DFT results

When Nb2AlC MAX phase is calculated with AM05, the shear modulus (isotropic average) is 124 GPa, the Young's modulus (isotropic average) is 305 GPa, the isotropic Poisson's ratio is 0.229, the stiffness matrix element C11 is 337 GPa, the stiffness matrix element C12 is 99.3 GPa and the stiffness matrix element C13 is 125 GPa. As measured, it has a shear modulus of 117 GPa, a Young's modulus of 286 GPa (polycrystal, ultrasonic speeds of sound) and a Poisson's ratio of 0.21.

We ran r2SCAN0 on hcp elemental terbium (remark: perhaps far from converged in the k-mesh) and found that its shear modulus (isotropic average) is 33.8 GPa, its Young's modulus (isotropic average) is 80.5 GPa, its isotropic Poisson's ratio is 0.191, its stiffness matrix element C11 is 91.7 GPa, its stiffness matrix element C12 is 27.1 GPa and its stiffness matrix element C13 is 14.2 GPa. When it is measured, the shear modulus is 22.85 GPa (α, hcp), the Young's modulus is 55.7 GPa (300 K), the Poisson's ratio is 0.26 (polycrystal, 298 K), the C11 is 69.2 GPa (single crystal), the C12 is 24.98 GPa (α, close-packed hexagonal, single crystal, 300 K) and the C13 is 21.8 GPa (single crystal).

When Mg10Si3O14(OH)4 [Pnn2] is calculated with vdW-DF3-opt2, the shear modulus (isotropic average) is 93.3 GPa, the Young's modulus (isotropic average) is 230 GPa, the isotropic Poisson's ratio is 0.233, the stiffness matrix element C11 is 267 GPa, the stiffness matrix element C12 is 66.5 GPa and the stiffness matrix element C13 is 91.3 GPa. Measurements on Mg10Si3O14(OH)4 (superhydrous B, Pnnm) find a shear modulus of 96.99 GPa (Hill average of single-crystal elastic constants) and a Poisson's ratio of 0.24 (Hill average of single-crystal elastic constants).

We ran DFT (LDA) on zinc-blende ZnS [F-43m] and found that its shear modulus (isotropic average) is 37.3 GPa, its Young's modulus (isotropic average) is 97.8 GPa, its isotropic Poisson's ratio is 0.311, its stiffness matrix element C11 is 117 GPa, its stiffness matrix element C12 is 71.3 GPa and its stiffness matrix element C13 is 71.3 GPa. Measurements on it find a shear modulus of 31.5 GPa (sphalerite, 298 K, isotropic average), a Young's modulus of 74.5 GPa (Cleartran grade), a Poisson's ratio of 0.32 (β), a C11 of 106.7 GPa (zincblende) and a C12 of 62.7 GPa (zinc blende).

When NbRh3 [Pm-3m] is calculated with optB86b-vdW, the shear modulus (isotropic average) is 156 GPa, the Young's modulus (isotropic average) is 393 GPa, the isotropic Poisson's ratio is 0.256, the stiffness matrix element C11 is 424 GPa, the stiffness matrix element C12 is 191 GPa and the stiffness matrix element C13 is 191 GPa.

When chalcopyrite copper indium ditelluride is calculated with MS2, the shear modulus (isotropic average) is 21.3 GPa, the Young's modulus (isotropic average) is 56.1 GPa, the isotropic Poisson's ratio is 0.315, the stiffness matrix element C11 is 68.8 GPa, the stiffness matrix element C12 is 42.1 GPa and the stiffness matrix element C13 is 41.7 GPa. When it is measured, the Young's modulus is 64 GPa (chalcopyrite, ultrasound) and the Poisson's ratio is 0.313.

When aluminate sodalite Ca4Al6WO16 [I-43m] is calculated with DFT (LDA), the shear modulus (isotropic average) is 33.4 GPa, the Young's modulus (isotropic average) is 89.5 GPa, the isotropic Poisson's ratio is 0.338, the stiffness matrix element C11 is 114 GPa, the stiffness matrix element C12 is 81.0 GPa and the stiffness matrix element C13 is 81.0 GPa.

We ran PBE+D3 on bismuth orthosilicate [I-43d] and found that its shear modulus (isotropic average) is 52.8 GPa, its Young's modulus (isotropic average) is 125 GPa, its isotropic Poisson's ratio is 0.184, its stiffness matrix element C11 is 143 GPa, its stiffness matrix element C12 is 27.4 GPa and its stiffness matrix element C13 is 27.4 GPa.

We ran revTPSS on fluorite cadmium difluoride and found that its shear modulus (isotropic average) is 32.0 GPa, its Young's modulus (isotropic average) is 86.9 GPa, its isotropic Poisson's ratio is 0.358, its stiffness matrix element C11 is 175 GPa, its stiffness matrix element C12 is 65.8 GPa and its stiffness matrix element C13 is 65.8 GPa. As measured, it has a shear modulus of 33 GPa, a Poisson's ratio of 0.36 (fluorite, 295 K, Hill average of single-crystal constants, ultrasonic pulse), a C11 of 184 GPa (fluorite, single crystal, 295 K) and a C12 of 66.7 GPa.

When Ti3GeC2 [P63/mmc] is calculated with HSE06+D3, the shear modulus (isotropic average) is 165 GPa, the Young's modulus (isotropic average) is 394 GPa, the isotropic Poisson's ratio is 0.196, the stiffness matrix element C11 is 431 GPa, the stiffness matrix element C12 is 111 GPa and the stiffness matrix element C13 is 113 GPa. In experiments on it, the shear modulus is 142 GPa (300 K, ultrasonic pulse echo), the Young's modulus is 347 GPa (polycrystal, 298 K, resonant ultrasound spectroscopy) and the Poisson's ratio is 0.19 (300 K, ultrasonic pulse echo).

When Nb2CAs MAX phase is calculated with optB88-vdW, the shear modulus (isotropic average) is 121 GPa, the Young's modulus (isotropic average) is 302 GPa, the isotropic Poisson's ratio is 0.254, the stiffness matrix element C11 is 329 GPa, the stiffness matrix element C12 is 114 GPa and the stiffness matrix element C13 is 156 GPa.

We ran DFT-HSE06 on Ni3Sn4 [C2/m] and found that its shear modulus (isotropic average) is 55.0 GPa, its Young's modulus (isotropic average) is 142 GPa, its isotropic Poisson's ratio is 0.293, its stiffness matrix element C11 is 204 GPa, its stiffness matrix element C12 is 79.0 GPa and its stiffness matrix element C13 is 66.7 GPa. Experimentally, it has a shear modulus of 50 GPa (293 K, from Young's modulus and Poisson's ratio measured in compression), a Young's modulus of 148 GPa (nanoindentation) and a Poisson's ratio of 0.33 (monoclinic).